DFT results

We ran SevenNet-l3i5 (machine-learned potential) on Cu2Al5 [R-3m] (-0.8% biaxial strain in the (0001) plane) and found that its strain energy is 0.779 meV atom⁻¹ and its average in-plane stress (σxx + σyy)/2 (tensile > 0) is -1.099 GPa.

When Rb2K2AgAuP2 [Pm, no. 6] (biaxial ε∥ = -0.75%, (010) plane) is calculated with DFT-HSE06, the average volume per atom is 30 Å3/atom.

When Bi3Se4 [R-3m, no. 166] (at 1.5 GPa) is calculated with rev-vdW-DF2, the density of electronic states g(E) within roughly 0.2 eV on either side of the Fermi level is 0.420 states/eV per atom.

We ran DFT-PBEsol on scheelite LuNbO4 [I41/a] (+2.4% biaxial strain in the (001) plane) (remark: doubtful: two programs disagree under PBEsol) and found that its strain energy is 13.65 meV atom⁻¹.

We ran CHGNet 0.3.0+D3(BJ) (machine-learned potential) on C34H22S4 [C2/m] (at 1 GPa) (remark: doubtful: it relaxed to a cell whose proportions differ from the given one's by over 8%) and found that its average volume per atom is 10 Å3/atom. In the lab, C34H22S4 (C2/m) at ambient pressure shows a volume of 11.16 Å³/atom (150 K, diffraction).

We ran DFT-PBEsol on SrCaO4 [C2/m] and found that its θD from the mean sound velocity is 412.2 K and its directionally averaged hole effective mass (harmonic mean) is 1.275 m₀.

We ran DFT-PBEsol on NbGaF3 [Pm-3m, no. 221] (remark: doubtful: a missing or small moment may come from starting with too little spin, or none) and found that its density of electronic states g(E) within roughly 0.4 eV on either side of the Fermi level is 1.072 states/eV per atom.

We ran r2SCANh on In3AlNAs3 [P3m1, no. 156] (biaxial ε∥ = +2.4%, (0001) plane) and found that its theoretical Eg^dir is 0.201 eV.

We ran Stillinger-Weber (force field) on Hg3ZnSTeSe2 [Amm2, no. 38] and found that its wavenumber of the lowest-lying optical phonon at the Brillouin zone centre (negative if imaginary) is 43.97 1/cm.

When MgTi2Ga [I-4m2] is calculated with MACE-MPA-0 (machine-learned potential) (remark: without LO-TO splitting), the highest phonon wavenumber at q = 0 (without LO–TO splitting) is 311 1/cm.

We ran HSE06+D3 on SiH3F [P21/c, no. 14] (shear strain of +0.75% between the [001] and [010] directions) (remark: doubtful) and found that its directionally averaged hole effective mass (harmonic mean) is 2.404 m₀.

When Hf3S2Se2Te2 [P3m1, no. 156] is calculated with TM (remark: doubtful: it includes the strain energy of another functional's geometry), the formation energy per atom is -1.3 eV per atom.